Simulation summary

1. Zn3HgSe4 (zinc mercury selenide) (Cm, no. 8): PBEsol+D3(BJ) (remark: doubtful: it includes the strain energy of another functional's geometry) E_f -0.44 eV atom⁻¹
2. Pb4ZnS3Se2 (I4mm, no. 107), constrained to the Pb4CdS3Se2 lattice: r²SCAN CBM effective mass 0.25 m_e
3. Mn-Pd-Ni compound Mn2Pd3Ni5 (P4/mmm, no. 123): optPBE-vdW density of electronic states g(E) within roughly 0.2 eV on either side of the Fermi level 1.340 states/eV per atom, spin polarization near the Fermi level -11.19 %, largest local magnetic moment (spin contribution) 3.231 Bohr magnetons
4. BaAg2AlSe4 (barium silver aluminum selenide) (I-42m, no. 121): LDA (remark: doubtful: it includes the strain energy of another functional's geometry) E_f -0.80 eV atom⁻¹
5. Co-Fe-Pd compound Co2FePd (P4/nmm, no. 129): PET-OMat-S (machine-learned potential) bulk modulus K 171 GPa
6. Sn2GeZnS4 (Pm, no. 6): rVV10 (remark: without LO-TO splitting) highest Γ-point phonon frequency 313 cm^-1
7. Hf4ZrS10 (hafnium zirconium sulfide) (C2/m, no. 12), shear strain of +1.5% between the [010] and [001] directions: GW (G₀W₀@PBEsol) theoretical band gap 1.77 eV
8. La3TaSe7 (lanthanum tantalum selenide) (Cmcm, no. 63): N12-SX theoretical smallest direct gap 1.467 eV
9. ζ-dimanganese nitride: SevenNet-0 (machine-learned potential) V/N 9.8 Å³ per atom
10. BaAg2SnSe4 (barium silver tin selenide) (I-42m, no. 121): HSE06 V/N 28.5 Å³ per atom; vs observed: BaAg2SnSe4 (I222): volume 27.81 Å³/atom (298 K, diffraction)
11. Ga3N2As (I-4m2, no. 119): PET-OMAD-S (machine-learned potential) bulk modulus K 123 GPa
12. Zr3TeS5 (P31m, no. 157): HSE06+D3(BJ) theoretical smallest direct gap 1.790 eV